According to r2SCAN meta-GGA, Ga2InN3 in I-4m2 has a calculated smallest direct gap of 1.118 eV. According to DFT (PBE), NbKSe2 in P6_3/mmc ((0001)-plane biaxial strain: -1%) has a calculated smallest direct gap of 1.196 eV. According to HSE06@PBE, NbTaO5 in C2/m (3 GPa) has a calculated smallest direct gap of 3.762 eV. At the HSE06@PBE level, SnZrBa2O6 in P4/mmm (uniaxial [001] strain of -3%) shows a calculated smallest direct gap of 4.658 eV. Experimentally, unstrained BaZr0.5Sn0.5O3 (alloy, Pm-3m) has a band gap of 4.2 eV (UV-vis diffuse reflectance at room temperature). According to HSE06@PBE, MoW2O9 in P-3m1 (+3% (0001) biaxial strain, out-of-plane dimension fixed) has a calculated smallest direct gap of 2.013 eV. At the DFT (PBEsol) level, Zn4Hg3MgS8 in Pm (uniaxial [100] strain of +0.75%) shows a calculated smallest direct gap of 0.661 eV. According to PBE+D3, LaHO2 in P2_1/m ((001)-plane biaxial strain: -4.5%) has a calculated smallest direct gap of 4.367 eV. At the PBEsol0 level, sodium oxide in Pn-3m (cell parameters taken from Ag2O) shows a calculated smallest direct gap of 2.738 eV. At the DFT (PBE) level, hafnium diselenide in P4_2/nmc (2 GPa) (remark: doubtful: the gap is so narrow that the bands may be crossed or inverted) shows a calculated smallest direct gap of 0.176 eV. Experiment gives HfSe2 (1T, P-3m1) at ambient pressure a smallest direct gap of 2.02 eV (reflectivity). At the GLLB-SC level, ferroelectric orthorhombic zirconia shows a calculated smallest direct gap of 7.149 eV. In the lab, ZrO2 (monoclinic, P21/c) shows a smallest direct gap of 5.3 eV (electron energy loss spectroscopy). At the DFT (PBE) level, strontium carbide-II in C2/c (uniaxial [001] strain of -1%) shows a calculated smallest direct gap of 2.577 eV. At the HSE06@PBE level, RbCs3Cl4 in Cmmm ((001)-plane biaxial strain: +2%) shows a calculated smallest direct gap of 6.024 eV. At the rSCAN level, GaAlSc2O6 in Cm (+2.4% (010) biaxial strain, out-of-plane dimension fixed) shows a calculated smallest direct gap of 3.146 eV. At the HSE06@PBE level, GaAl2As3 in Imm2 (at 4.5 GPa) shows a calculated smallest direct gap of 2.376 eV. According to HSE06@PBE, Rb5Cl4I in P4/mmm (1.5 GPa) has a calculated smallest direct gap of 5.084 eV. According to PBE0@PBE, SnNb2O6 in P-3m1 has a calculated smallest direct gap of 3.246 eV.